Crystal  Symmetry  System  experimental value  Method  Remark  Result
OsMn₄Si  No. 10  -  -  PBEsol+DMFT  -  calculated band gap 0.00 eV
La2Rh4AgAs3  P-4m2  neutral Rh vacancy (site 1 of 3), 30-atom cell, from the pure elements  -  HSE06  doubtful: it includes the strain energy of another functional's geometry  formation energy 1.73 eV
PdFr₂H₆  No. 225  -  -  r2SCAN  -  calculated band gap 3.76 eV
Zn₃Mg₃Se₄Te₂  No. 156  Sb at the Te position (site 1 of 2), 1 of 6 replaced  -  r2SCAN  -  lattice constant a 4.202 Å; lattice constant c 20.82 Å; mean distance from the doped site to its 4 nearest neighbours 2.642 Å; change in volume per atom -0.093 %
Sn₂Rh  No. 140  Pd at the Rh position, 1 of 8 replaced  -  r2SCAN  -  density of states within about 0.4 eV of the Fermi level 0.350 states/eV per atom
Zr₃MgN₄(100) slab  No. 139  11.3 Å slab  -  vdW-DF-cx  -  density of states within about 0.2 eV of the Fermi level 0.265 states/eV per atom
tetragonal MoBaO₄  -  -  band gap 4.43 eV (Urbach fit of absorption edge)  RS-DDH  -  calculated widest gap near the Fermi level 6.646 eV; calculated gap between filled and empty levels 6.646 eV
Rh₂Cs₂SeS₃  No. 8  -  -  PBEsol  doubtful  hole mass (harmonic mean over directions) 0.921 m_e
CoPt4Cu5  P-1  -  -  PBEsol  -  bulk modulus 219 GPa
Mn₂RbCsBr₆  No. 187  -  -  HSE06  not the ground state  formation energy -1.64 eV per atom
Y3Ga2Ge2  C2/m  -  -  AM05  -  density of states within about 0.4 eV of the Fermi level 0.557 states/eV per atom
Mg2Si  Fm-3m  -  band gap 0.77 eV (antifluorite, 0 K)  GW (G0W0@HSE06)  -  calculated band gap 0.61 eV
AlB₂P₃  No. 186  Ge at the B position (site 2 of 2), 1 of 16 replaced  -  PBEsol  -  substitution energy 1.49 eV
FeCoGa  I4mm  (100) surface, 4.3 Å film  -  HSE12s  -  magnetic moment 1.69 μB per atom
AuTi₂(001) slab  No. 139  11.1 Å slab  -  PBEsol  -  density of states within about 0.2 eV of the Fermi level 1.614 states/eV per atom
Ga₂ZnTe₄  No. 121  -  -  LDA  doubtful: it includes the strain energy of another functional's geometry  formation energy -0.27 eV per atom
PtSbSe  Pmn21  (010) surface, 10.3 Å film  -  PBEsol  -  density of states within about 0.2 eV of the Fermi level 0.709 states/eV per atom
MgHf2C  R-3m  (11-20) surface, 4.9 Å film  -  r2SCAN  -  density of states within about 0.2 eV of the Fermi level 1.047 states/eV per atom
Ni₅FeMn₄  No. 12  -  -  MACE-MPA-0 (machine-learned potential)  -  volume 12.5 Å³ per atom
CsCr5S8  C2/m  neutral He interstitial, 28-atom cell, from the pure elements  -  HSE06  not the ground state; doubtful: it includes the strain energy of another functional's geometry  formation energy 0.66 eV
alpha-CsReO4  I41/amd  (001) surface, 11.0 Å film  -  r2SCAN  -  ionization energy 7.72 eV
Ga₄Eu(100) slab  No. 139  6.5 Å slab  -  HSE06  -  magnetic moment 1.45 μB per atom
Pd(0001) slab  No. 166  20.4 Å slab  Pd (Fm-3m): work function 5 eV (polycrystal, outgassed and annealed at high temperature in high vacuum)  HSEsol  -  work function 5.48 eV
AlScGe(100) slab  No. 129  11.6 Å slab  -  HSE06  doubtful: it includes the strain energy of another functional's geometry  surface energy 1.19 J/m²
Fe2Pt2Pd5  C2/m  (010) surface, 7.6 Å film  -  EAM (force field)  -  surface energy 1.96 J/m²
PdCo₄(112̄0) slab  No. 166  8.9 Å slab  -  PBEsol  -  surface energy 2.34 J/m²
ScRuPb2O6  P21/c  neutral Sc vacancy, 40-atom cell  -  HSE06  not the ground state  net spin moment of the cell 9.003 μB; largest spin moment on one atom 1.554 μB
In₄Pt₃Pd  No. 229  -  -  HSE06  -  calculated band gap 0.00 eV
Cu2STe  I-42d  neutral S-on-Cu antisite, 32-atom cell, from the pure elements  -  r2SCAN  -  formation energy 1.17 eV
Nb₅Ti  No. 12  W at the Ti position, 1 of 4 replaced  -  LDA  -  density of states within about 0.4 eV of the Fermi level 1.419 states/eV per atom
BiGa₅Sr₅  No. 187  neutral vacant Sr site (14-fold site), 33-atom supercell, referenced to the pure elements  -  HSE06  doubtful: it includes the strain energy of another functional's geometry  formation energy 0.61 eV
K4Re2OCl10  Fmmm  -  -  MS1  not the ground state  largest spin moment on one atom 0.821 μB